{"formula": "nitratine (sodium nitrate)", "sg": "R-3c", "case": "under 7.5 GPa", "xc": "DFT (r2SCAN)", "lattice parameter a [Å]": 4.935, "unit-cell parameter c [Å]": 14.73, "mass per unit volume [g/cm3]": 2.725, "mean nearest-neighbour (NN) spacing [Å]": 1.450, "minimum first-shell distance around Na [Å]": 2.239, "maximum first-shell Na–neighbour separation r_max [Å]": 2.239, "expt.": "NaNO3 (R-3c) at ambient pressure: density 2.257 g/cm³ (given as specific gravity); NaNO3 (soda niter (calcite type), R-3c) at ambient pressure: a = 5.07, c = 16.829 Å (298 K, X-ray diffraction)"}
{"formula": "Ga2SbP", "sg": "P-4m2", "xc": "DFT (PBEsol)", "transverse wave speed cT in a polycrystalline solid [km/s]": 2.760, "Debye temperature from elastic constants [K]": 316.0}
{"formula": "Ti3Al (trititanium aluminide)", "sg": "P63/mmc", "xc": "DFT (PBEsol)", "min. optical phonon freq. at Γ (imag. as negative) [1/cm]": 142.1}
{"formula": "Li (lithium)", "sg": "Fm-3m", "xc": "DFT (r2SCAN)", "electronic density of states near the Fermi level (within about 0.2 eV) [states/eV per atom]": 0.458, "⟨vF⟩ [10⁵ m/s]": 8.779, "polarization-averaged intraband plasma energy [eV]": 6.907, "⟨ρλ⟩ (orientational average) [10⁻¹⁶ Ω m²]": 9.575, "expt.": "Li (Im-3m): plasma energy 6.4 eV (by fitting optical data)"}
{"formula": "AlB2-type niobium diboride", "case": "under biaxial strain of +2% in the (11-20) plane", "xc": "DFT (r2SCAN)", "mean atomic volume [Å³/atom]": 9.5}
{"formula": "CS3Zn", "sg": "R-3c", "xc": "DFT (r2SCAN)", "mass per unit volume [g/cm3]": 3.344, "mean nearest-neighbour (NN) spacing [Å]": 1.868, "lattice parameter a [Å]": 5.751, "unit-cell parameter c [Å]": 18.06, "mean radius of the first coordination shell around the sulfur site [Å]": 1.702}
{"formula": "AlAsInP", "sg": "Pmm2", "case": "under biaxial strain of -1% in the (001) plane", "xc": "PET-OMAD-S (machine-learned potential)", "E(ε) − E(0) [meV per atom]": 1.384, "mean biaxial stress (tension positive) [GPa]": -0.933}
{"formula": "2H-silicon carbide", "sg": "P63mc", "case": "+2.4% [0001] uniaxial strain", "xc": "revPBE", "mean atomic volume [Å³/atom]": 10.9, "expt.": "unstrained SiC (P63mc): volume 10.34 Å³/atom (diffraction)"}
{"formula": "NaCl (sodium chloride)", "case": "-0.8% [110] uniaxial strain", "xc": "DFT (PBEsol)", "theoretical lowest direct bandgap [eV]": 5.010, "expt.": "unstrained NaCl (rock-salt, Fm-3m): band gap 8.5 eV (approximate)"}
{"formula": "C2SiZr", "sg": "P3m1", "xc": "DFT (LDA)", "remark": "doubtful", "conduction-band effective mass [m₀]": 0.24}
{"formula": "CaF4K2", "sg": "I4/mmm", "xc": "DFT (PBEsol)", "min. optical phonon freq. at Γ (imag. as negative) [1/cm]": -50.81, "average ε∞": 2.015, "n∞ (orientational average)": 1.419, "birefringence Δn (ne − no)": 0.008}
{"formula": "AlAs (aluminum arsenide)", "case": "under 0.5 GPa", "xc": "DFT (PBEsol)", "mean atomic volume [Å³/atom]": 22.8, "expt.": "AlAs (F-43m) at ambient pressure: volume 22.67 Å³/atom (diffraction)"}